DFT results

rhombohedral HgCdAsI (R3m), +0.75% equibiaxial strain in (112̄0) | MACE-MPA-0 (machine-learned potential) | atomic volume: 35.3 Å³ per atom
rhombohedral scandium aluminate (R32), +0.75% equibiaxial strain in (101̄0) | PET-OMAD-S (machine-learned potential) | atomic volume: 10.1 Å³ per atom; vs experimental value: unstrained ScAlO3 (Pnma): volume 9.30 Å³/atom (283 K, diffraction)
cubic STO, [110] axis strained uniaxially by +2% | PW91 | atomic volume: 12.4 Å³ per atom; vs experimental value: unstrained SrTiO3 (Pm-3m): volume 11.91 Å³/atom (diffraction)
tetragonal Co₇Mn (P4/mmm), +3% equibiaxial strain in (001) | MEAM (force field) | atomic volume: 11.3 Å³ per atom
trigonal ordered W₀.₇₅Mo₀.₂₅S₁.₇₅Se₀.₂₅ (P3m1) | PBE+D3(BJ) | atomic volume: 17.7 Å³ per atom
cubic V₂AlO₄, Fd-3m input geometry | r2SCAN+rVV10 | atomic volume: 10.1 Å³ per atom; vs experimental value: volume 9.82 Å³/atom (diffraction)
C15 Ni₂Ca, pressurized to 1.5 GPa | PBE | atomic volume: 15.3 Å³ per atom
orthorhombic ordered PdGe₀.₅Si₀.₅ (Pmc2₁) | PET-OMat-S (machine-learned potential) | atomic volume: 15.9 Å³ per atom
Ca3Fe2AlSi3 (P63/mmc) | PBE | atomic volume: 20.8 Å³ per atom
tetragonal FeNi₃ (I4/mmm), -2.4% equibiaxial strain in (001) | EAM (force field) | atomic volume: 10.3 Å³ per atom; vs experimental value: unstrained FeNi3 (Pm-3m): volume 11.14 Å³/atom (diffraction)
orthorhombic Sn₈AuNi (C222) | PBEsol | atomic volume: 23.5 Å³ per atom
tetragonal SnTiBa₂O₆ (P4/mmm) | LAK | atomic volume: 13.8 Å³ per atom